[PBEsol] AgNa3O2 (R-3m): formation energy per atom = -0.9 eV per atom
[PBEsol] HfSnGe2O8 (P2/m): formation energy per atom = -2.2 eV per atom
[LDA] Sc2InGaS6 (R3): formation energy per atom = -1.4 eV per atom
[SevenNet-0+D3(BJ) (machine-learned potential)] Mg2ZrSiO6 (R3): formation energy per atom = -2.9 eV per atom
[PBE] NdCrB4 (Pbam): formation energy per atom = -0.5 eV per atom
[PBEsol] LiAgTa2O6 (R3) (remark: doubtful: it includes the strain energy of another functional's geometry): formation energy per atom = -2.4 eV per atom
[PBEsol] ScHgInC2 (P-4m2): formation energy per atom = 0.9 eV per atom
[PET-OMat-S (machine-learned potential)] NiCu2Sn (P-6m2): formation energy per atom = 0.3 eV per atom [measured: NiCu2Sn (alloy, Fm-3m): formation enthalpy = -56.39 kJ/mol (298 K, tin solution drop calorimetry)]